CuP2 (P21/c) / DFT (r2SCAN) / a-axis length 5.769 angstrom / length of lattice vector b 4.792 angstrom / c-axis lattice parameter 7.506 angstrom / density 4.348 g/cc / ⟨dNN⟩ 2.214 angstrom / conventional unit-cell parameter β 112.5 degrees; vs lab value: a = 5.8, b = 4.806, c = 7.526 Å (X-ray diffraction, on the paper's own axes), density 4.2 g/cm³ (CuP2 type, 298 K)
TaSSe (P63mc) / PBE+D3(BJ) (remark: doubtful) / near-Fermi-level density of states (DOS, window half-width ≈ 0.4 eV) 0.628 states/eV per atom
ordered Sn0.375Si0.625 (No. 160), V_Si^{×} center (site 5 of 5), 32-atom supercell / RPBE / near-Fermi-level density of states (DOS, window half-width ≈ 0.4 eV) 0.164 states/eV per atom
ordered Mg0.5Zn0.5O (11-20) (No. 156), film thickness 9.9 Å / HSE06@PBE / ionization energy 7.23 eV
hafnium oxide (001) (No. 61), film thickness 5.0 Å / HSE06@PBE / ionization energy 8.50 eV
Ti2PtAu (No. 123) / WC / near-Fermi-level density of states (DOS, window half-width ≈ 0.2 eV) 1.203 states/eV per atom
L10 NiFe (110), film thickness 8.9 Å / DFT-PBE (remark: doubtful) / spin polarization near the Fermi level -70.39 %
MgGeO3 (C2/m) / hybrid DFT (HSE06) / calculated Eg 4.55 eV; vs lab value: MgGeO3 (Pbca): optical gap 5.68 eV (polycrystal, 295 K, diffuse reflectance)
TiGeSi (No. 43) / DFT-PBEsol / near-Fermi-level density of states (DOS, window half-width ≈ 0.2 eV) 0.362 states/eV per atom
Cu6Ir3Pt (No. 187) / DFT-PBEsol / a-axis length 2.648 angstrom / c-axis lattice parameter 21.18 angstrom
TiMoN (No. 74) / DFT-PBEsol / a-axis length 4.140 angstrom / length of lattice vector b 4.252 angstrom / c-axis lattice parameter 8.030 angstrom / density 7.417 g/cc / ⟨dNN⟩ 2.021 angstrom / shortest interatomic distance 1.987 angstrom
ordered Sc0.5In0.5N (110) (No. 123), film thickness 4.5 Å / SevenNet-0 (machine-learned potential) / surface formation energy 0.81 J/m^2
Li2SbNbO6 (R-3), (11-20) surface, 5.2 Å film / MACE-MPA-0 (machine-learned potential) / surface formation energy 0.78 J/m^2
ordered W0.5Mo0.5S2 (No. 8), ultrathin sheet, 1 monolayer / hybrid DFT (HSE06) / calculated minimum direct band gap 2.385 eV; vs lab value: bulk W0.5Mo0.5S2 (alloy, 2H, P63/mmc): smallest direct gap 1.94 eV (80 K, reflectance spectroscopy)
lanthanum copper oxysulfide (No. 129), H_i^{×} center, (001) biaxial strain ε = +1%, 32-atom cell, relative to the pure elements / DFT-PBE (remark: doubtful: it includes the strain energy of another functional's geometry) / formation enthalpy 2.37 eV
InGaAsSb (010) (No. 25), film thickness 11.0 Å / DFT (LDA) / electron affinity χ 4.54 eV
zinc-blende Si0.5Ge0.5 / r2SCAN+rVV10 / calculated minimum direct band gap 2.218 eV
ordered Si2.5Ge0.5C2 (No. 8), Bi_Si center (site 2 of 5), substitution level 1/15 / DFT-PBE / substitution energy E_sub 4.71 eV
CaFe2P2 (100) (No. 139), film thickness 5.7 Å / DFT (LDA) / net spin moment 0.11 Bohr magnetons per atom
Janus SnSSe (No. 156), ultrathin sheet, 1 monolayer / r2SCAN+rVV10 (remark: doubtful) / ionization energy 6.32 eV
CoNiB (Ima2), (010) surface, 4.9 Å film / DFT-PBEsol / workfunction 4.42 eV
L10 CoNi, Fe_Ni center, Fe doping level: 25% / DFT-PBEsol / near-Fermi-level density of states (DOS, window half-width ≈ 0.4 eV) 1.100 states/eV per atom / spin polarization near the Fermi level -60.39 % / net μ_spin per cell 10.92 μ_B / highest spin moment of any atom 2.524 μ_B
GeSi2 (No. 8), Ge_Si^{×} center (site 3 of 5), supercell of 36 atoms, under germanium-rich conditions / DFT-PBEsol / formation enthalpy 0.04 eV
NaMg4LaBi4 (No. 10) / PET-MAD-S 1.6 (machine-learned potential) / enthalpy of formation -0.63 eV per atom
CdZnTe2 (P3m1), (11-20) surface, 8.8 Å film / PBE0@PBE / calculated Eg 3.20 eV
In2GaN3 (P3m1), (11-20) surface, 5.1 Å film / DFT-PBE / electron affinity χ 4.49 eV
Cd2AsPSe6 (No. 146), ultrathin sheet, 4L / rVV10 / ⟨dNN⟩ 2.413 angstrom / distance between the outermost atomic planes 23.84 angstrom / average interlayer distance d 6.725 angstrom
W2Se3S (Cm), sheet, 1 layer / r2SCAN+D3(BJ) / electron affinity χ 3.69 eV
ordered Hf0.5Ti0.5O2 (100) (No. 119), film thickness 3.9 Å / hybrid DFT (HSE06) / calculated minimum direct band gap 5.611 eV
ordered ZrSe1.5S0.5 (No. 8), ultrathin sheet, 1 monolayer / revTPSS / ionization energy 5.76 eV
AsPTe3 (No. 12), ultrathin sheet, 1 monolayer / PBE+D3(BJ) / electron affinity χ 3.97 eV
MnCoAs (No. 189) / DFT-PBE / calculated Eg 0.00 eV